* Li2Mn2Si2O7 [Ama2]: PBE+U lattice constant a 13.38 Å, lattice constant b 8.600 Å, lattice constant c 5.089 Å
* Cu: CHGNet 0.3.0 (machine-learned potential) shear modulus (Hill average) 31.10 GPa, Young's modulus (Hill average) 87.97 GPa, elastic constant C11 188.8 GPa, elastic constant C12 161.9 GPa, elastic constant C44 53.95 GPa, Poisson's ratio (Hill average) 0.414; vs observed: shear modulus = 46 GPa (298 K, annealed), Young's modulus = 129.8 GPa (isotropic), C11 = 168.3 GPa (single crystal, 298 K), C12 = 122.1 GPa (fcc), C44 = 75.3 GPa (fcc), Poisson's ratio = 0.33 (fcc, approximate)
* FeMnCuNi [Pmmm]: MACE-MPA-0 (machine-learned potential) (remark: not the ground state; without LO-TO splitting) highest zone-center phonon frequency 271 cm-1
* HfZr2Ta3N6 [Pmm2]: r2SCAN density of states within about 0.4 eV of the Fermi level 0.344 states/eV per atom
* AlPS2Te2 [C2], (001) biaxial strain, ε = +3%: PET-OMAD-S+D3(BJ) (machine-learned potential) volume 26.8 Å³/atom
* cubic NbC, (001) biaxial strain, ε = +1.6%: PBEsol density of states within about 0.2 eV of the Fermi level 0.373 states/eV per atom, mean Fermi velocity 7.995 10⁵ m/s, energy relative to the unstrained cell 12.90 meV/atom, mean in-plane stress, positive in tension 11.66 GPa
* SnZrO3 [R3m]: PBEsol computed smallest direct gap 2.665 eV
* NiPd2In [F-43m], 4 GPa: PBEsol computed band gap 0.00 eV
* SrPbTi2O6 [Pmm2]: PBE (remark: doubtful) mean electron effective mass 0.93 m_e
* NbSiC2 [P6_3mc]: MACE-MPA-0 (machine-learned potential) (remark: without LO-TO splitting) highest zone-center phonon frequency 591 cm-1
* Mn2Ni4MgGa [R-3m]: PBEsol density of states within about 0.2 eV of the Fermi level 0.709 states/eV per atom, spin polarisation near the Fermi level -35.20 %, largest spin moment on one atom 3.321 μB
* Ba3BPO7 [P63mc]: r2SCAN lattice constant a 5.521 Å, lattice constant c 14.70 Å, density 4.842 g/cm³, mean distance to the nearest neighbour 1.775 Å; vs observed: a = 5.49, c = 14.755 Å, density = 4.883 g/cm³ (hexagonal, calculated from X-ray cell)
* PbZn2PSb [P4mm]: PBEsol (remark: doubtful) density of states within about 0.2 eV of the Fermi level 0.395 states/eV per atom
* ordered In0.5Ga0.5Se0.75Te0.25 [Cm], (100) biaxial strain, ε = +1%: r2SCAN+rVV10+SOC computed band gap 0.49 eV
* α-quartz SiO2 [P3_221]: PBE lattice constant a 5.029 Å, lattice constant c 5.518 Å, density 2.476 g/cm³, mean distance to the nearest neighbour 1.626 Å, shortest distance from O to its first shell of neighbours 1.626 Å, longest distance from O to its first shell of neighbours 1.628 Å; vs observed: a = 4.913, c = 5.405 Å (quartz, 298 K), density = 2.65 g/cm³ (β-quartz (low-temperature form, trigonal), 293 K)
* MoSn2 [P6_222]: AM05 formation energy 0.09 eV/atom
* CaPbTi2O6 [Pmm2], under uniaxial strain of -2.25% in the [010] direction, other dimensions fixed: LDA (remark: doubtful: it includes the strain energy of another functional's geometry) energy relative to the unstrained cell -2.431 meV/atom
* ordered MoS1.5Te0.5 [Imm2], (010) biaxial strain, ε = +0.75%: MACE-MPA-0+D3(BJ) (machine-learned potential) energy relative to the unstrained cell 1.825 meV/atom, mean in-plane stress, positive in tension 1.944 GPa
* ordered Hf0.25Ti0.25Zr0.5O2 [I-42m], (110) biaxial strain, ε = -1.5%: PBE static dielectric constant 41.3
* VGe2Sb [P3m1], 6 GPa: r2SCAN+D3(BJ) volume 20.4 Å³/atom
* Mg2Ge2N3Cl3 [R3]: r2SCAN volume 15.2 Å³/atom
* ordered NaGaS0.5Se1.5 [P3m1], in the In2Ga2SSe3 lattice: LDA density of states within about 0.2 eV of the Fermi level 1.038 states/eV per atom
* VNbC2 [P-6m2], (0001) biaxial strain, ε = -3%: PBEsol volume 9.6 Å³/atom
* GeSe2 [I-42d], under uniaxial strain of +4.5% in the [001] direction, other dimensions fixed: PBE computed band gap 1.63 eV; vs observed: unstrained GeSe2 (amorphous, glass): optical gap = 2.24 eV (approximate)